{"compound": "Ti4NbN5", "space_group": "C2/m", "method": "PET-OMAD-S (machine-learned potential)", "compression modulus [GPa]": 271}
{"compound": "CdAl2Te4", "space_group": "I-4", "system": "at 4 GPa", "method": "PBEsol", "volume per atom [Å³ per atom]": 28.6}
{"compound": "tetragonal perovskite BaTiO3", "method": "PBEsol", "D_calc [g/cc]": 6.099, "mean NN distance [Å]": 2.083, "lattice parameter a [Å]": 3.957, "lattice parameter c [Å]": 4.054, "average distance from the Ba site to its 8 nearest neighbors [Å]": 2.789, "measured": "density 6.02 g/cm³ (tetragonal, calculated from crystal structure), a = 3.992, c = 4.036 Å (ferroelectric tetragonal perovskite, 300 K)"}
{"compound": "GeSSe", "system": "ultrathin sheet, +1.6% biaxial strain in its plane", "method": "PBEsol", "mean NN distance [Å]": 2.480, "thickness excluding van der Waals radii [Å]": 2.867, "distance from sulfur to the closest atom in its first coordination shell [Å]": 2.452, "longest S bond length in the first coordination shell [Å]": 2.452}
{"compound": "AuIn", "space_group": "R-3m, #166", "method": "PBE+D3(BJ)", "density of states within about 0.2 eV of the Fermi energy [states/eV per atom]": 0.350}
{"compound": "InAl2PAs2", "space_group": "Imm2, #44", "method": "PBE", "remark": "without LO-TO splitting", "highest optical phonon frequency at Γ [cm⁻¹]": 414}
{"compound": "TaNbO5", "space_group": "P21/m", "system": "+3% biaxial strain in the (001) plane", "method": "AM05", "theoretical lowest direct bandgap [eV]": 1.763}
{"compound": "Zn2In2O5", "space_group": "P6_3/mmc, #194", "method": "PBEsol", "remark": "doubtful: it includes the strain energy of another functional's geometry", "formation energy from the elements [eV/atom]": -1.47}
{"compound": "Pt6GeAl", "space_group": "P4/mmm, #123", "system": "at 1.5 GPa", "method": "PBEsol", "lattice parameter a [Å]": 3.881, "lattice parameter c [Å]": 7.797, "D_calc [g/cc]": 17.95, "mean NN distance [Å]": 2.733}
{"compound": "GaAl3Sb4", "space_group": "Pmm2, #25", "method": "r²SCAN", "volume per atom [Å³ per atom]": 28.2}
{"compound": "Janus SnSSe", "space_group": "P3m1", "system": "+0.75% biaxial strain in the (0001) plane", "method": "PET-MAD-S 1.6+D3(BJ) (machine-learned potential)", "volume per atom [Å³ per atom]": 24.6}
{"compound": "Zr4S7Se", "space_group": "P3m1, #156", "method": "PBE+D3(BJ)", "volume per atom [Å³ per atom]": 22.1}
{"compound": "In2AlAs3", "space_group": "I-4m2, #119", "method": "LDA", "remark": "doubtful: the gap is so narrow that the bands may be crossed or inverted", "theoretical lowest direct bandgap [eV]": 0.085}
{"compound": "TaNb3Co8", "space_group": "R3m", "system": "-0.8% uniaxial strain along [0001]", "method": "PBE", "density of states within about 0.4 eV of the Fermi energy [states/eV per atom]": 1.544, "spin polarization near the Fermi level [%]": -4.64, "largest local magnetic moment (spin contribution) [μB]": 0.214, "energy difference ΔE with respect to the unstrained lattice [meV per atom]": 0.990, "σ (uniaxial, tension positive) [GPa]": -2.800}
{"compound": "Mg2GeSiP4", "space_group": "I-4", "system": "at 10 GPa", "method": "PBE0@PBE", "theoretical band gap Eg [eV]": 1.47}
{"compound": "In3Al2GaSe6", "system": "ultrathin sheet", "method": "WC", "remark": "doubtful", "E_vac − E_CBM [eV]": 4.30}
{"compound": "Ge3As5", "space_group": "R3m, #160", "system": "at 1 GPa", "method": "PBEsol", "lattice parameter a [Å]": 7.483, "lattice parameter c [Å]": 9.651, "D_calc [g/cc]": 6.306, "mean NN distance [Å]": 2.530, "average distance from the Ge site to its 6 nearest neighbors [Å]": 2.700}
{"compound": "HfNbCN", "space_group": "P3m1", "method": "PBE", "remark": "without LO-TO splitting", "highest optical phonon frequency at Γ [cm⁻¹]": 704}
{"compound": "MoW3S8", "space_group": "Imm2, #44", "system": "+1.6% biaxial strain in the (001) plane", "method": "PBE+D3(BJ)", "lattice parameter a [Å]": 3.203, "unit-cell edge length b [Å]": 24.61, "lattice parameter c [Å]": 5.439, "D_calc [g/cc]": 7.002, "mean NN distance [Å]": 2.402, "distance from molybdenum to the closest atom in its first coordination shell [Å]": 2.403}
{"compound": "PbSi4C5", "space_group": "P3m1, #156", "method": "PET-OMAD-S (machine-learned potential)", "volume per atom [Å³ per atom]": 11.7}
{"compound": "half-Heusler IrMnSb", "system": "-1.2% uniaxial strain along [001]", "method": "revPBE", "magnetic moment [μB per atom]": 1.02, "measured": "unstrained IrMnSb (C1_b half-Heusler, F-43m): saturation moment per atom 1.27 μB"}
{"compound": "ZrN", "space_group": "P63/mmc", "method": "vdW-DF-cx", "volume per atom [Å³ per atom]": 12.4, "measured": "ZrN (Fm-3m): volume 11.99 Å³/atom (diffraction)"}
{"compound": "1T-HfS2", "system": "+1.6% biaxial strain in the (0001) plane", "method": "HSE06@PBE", "theoretical band gap Eg [eV]": 1.86, "measured": "unstrained HfS2 (1T layered, P-3m1): band gap 2.0 eV"}
{"compound": "GeZr2O6", "space_group": "C222, #21", "method": "SevenNet-l3i5 (machine-learned potential)", "Voigt–Reuss–Hill shear modulus [GPa]": 14.43, "VRH-averaged elastic modulus E [GPa]": 40.49}